Calculations on antifluorite potassium telluride with PET-OMAD-S (machine-learned potential) yield a lowest optical phonon frequency at Γ (imaginary shown as negative) of 103.1 cm-1.

With PET-OMAD-S (machine-learned potential), we obtain for TaSiC2 (R3m) an arithmetic mean of the Voigt and Reuss shear moduli of 88.59 GPa, a Hill-averaged Young's modulus of 232.3 GPa, a stiffness matrix element C11 of 362.6 GPa, a stiffness matrix element C12 of 113.8 GPa, a stiffness matrix element C13 of 127.9 GPa and a stiffness matrix element C33 of 384.8 GPa.

Calculations on SnNi2Ag (Fm-3m) with PET-OMAD-S (machine-learned potential) (remark: without LO-TO splitting) yield an ω_max(Γ) of 212 cm-1.

Calculations on AlBNAs (R3m) (uniaxially strained by -2% along [0001]) with SCAN yield an average volume per atom of 12.1 A^3/atom.

Calculations on YTaS4 (P2/c) with DFT (PBEsol) yield a directional harmonic mean hole mass ⟨1/mh*⟩⁻¹ of 0.414 m₀, an arithmetic mean of the Voigt and Reuss shear moduli of 29.70 GPa, a Hill-averaged Young's modulus of 79.38 GPa, a νH of 0.336 and a polycrystalline longitudinal elastic wave velocity vl of 4.798 km s⁻¹.

With PET-OMat-S+D3(BJ) (machine-learned potential), we obtain for zinc-blende ZnO (+1.2% isotropic strain within the (001) plane) an energy relative to the unstrained structure of 1.124 meV/atom and a mean biaxial stress (tension positive) of 1.201 GPa.

With DFT (PBEsol), we obtain for GaCaO (P4/nmm) a lowest optical phonon frequency at Γ (imaginary shown as negative) of -151.6 cm-1.

With revPBE, we obtain for L12 ZrIr3 (Pm-3m) (+3% biaxial strain in the (001) plane) an average DOS within approximately ±0.2 eV of the Fermi level of 0.746 states/eV per atom, a Fermi-surface average of vF of 4.900 10⁵ m/s, an energy relative to the unstrained structure of 33.11 meV/atom and a mean biaxial stress (tension positive) of 10.67 GPa.

Calculations on HgNa2O2 (I4/mmm) with r2SCAN meta-GGA yield an average volume per atom of 15.2 A^3/atom. When HgNa2O2 (I4/mmm) is measured, the volume is 15.58 Å³/atom (diffraction).

Calculations on In2ScYN4 (P4mm) with r2SCAN meta-GGA yield a theoretical E_gap of 1.02 eV.

Calculations on NaCl-type indium monotelluride (pressure: 1.5 GPa) with DFT-LDA yield an average volume per atom of 27.4 A^3/atom. Experiment gives InTe (Fm-3m) at ambient pressure a volume of 29.22 Å³/atom (diffraction).

Calculations on RuCuAg (P3m1) (fixed AgCuAl cell) with DFT (PBEsol) yield an average DOS within approximately ±0.2 eV of the Fermi level of 1.050 states/eV per atom, a Fermi-surface average of vF of 3.659 10⁵ m/s, a direction-averaged ωp of 5.831 eV, an ωp (basal plane) of 6.203 eV, an intraband plasma frequency ωp (E ∥ c) of 5.005 eV and a direction-averaged ρλ of 6.898 10⁻¹⁶ Ω m².

With DFT (PBEsol), we obtain for diamond (carbon) (+0.8% isotropic strain within the (001) plane) an average volume per atom of 5.7 A^3/atom. Experiment gives unstrained C (Fd-3m) a volume of 5.67 Å³/atom (diffraction).

With DFT (PBE), we obtain for MoWC (R3m) an average volume per atom of 12.5 A^3/atom.

Calculations on copper (Fm-3m) (-0.75% isotropic strain within the (001) plane) with DFT (PBEsol) yield a volumetric mass density of 9.385 g/cm^3, a mean nearest-neighbour distance of 2.500 angstrom, a distance from copper to the closest atom in its first coordination shell of 2.500 angstrom, a largest Cu–ligand distance in the first coordination shell of 2.522 angstrom and an ε⊥ (normal to the (001) plane) of 0.994 %. In experiments on unstrained Cu (fcc, Fm-3m), the density is 8.93 g/cm³.

With DFT (PBEsol), we obtain for InNb (I41/amd) an average volume per atom of 19.1 A^3/atom.

With DFT (PBEsol), we obtain for 3R-copper indium oxide a B0 of 134 GPa.

With DFT (PBEsol), we obtain for AlInP2 (P-4m2) (uniaxially strained by -3.6% along [100]) an energy relative to the unstrained structure of 10.14 meV/atom and a uniaxial stress σ (positive in tension) of -3.981 GPa.

Calculations on cubic scandium nitride (uniaxially strained by +2% along [001]) with DFT (PBE) yield an average DOS within approximately ±0.2 eV of the Fermi level of 0.019 states/eV per atom, an energy relative to the unstrained structure of 4.352 meV/atom and a uniaxial stress σ (positive in tension) of 6.214 GPa.

Calculations on NbMoHf2N4 (I-4m2) with SevenNet-l3i5 (machine-learned potential) yield a formation energy per atom of -1.21 eV/atom.

With PBE0, we obtain for delafossite CuYO2 (R-3m) a theoretical E_gap of 4.64 eV. Experiment gives CuYO2 (phase not stated) an optical gap of 3.5 eV.

Calculations on AlGaN2 (R3m) (-1.6% isotropic strain within the (0001) plane) with r2SCAN meta-GGA yield a directional harmonic mean hole mass ⟨1/mh*⟩⁻¹ of 0.526 m₀, an energy relative to the unstrained structure of 9.266 meV/atom and a mean biaxial stress (tension positive) of -8.432 GPa.

Calculations on Al2GaBN4 (I-42m) with DFT (PBEsol) yield a theoretical minimum direct energy gap of 2.973 eV.

With r2SCAN+SOC, we obtain for antifluorite lithium selenide a me* of 0.37 m₀.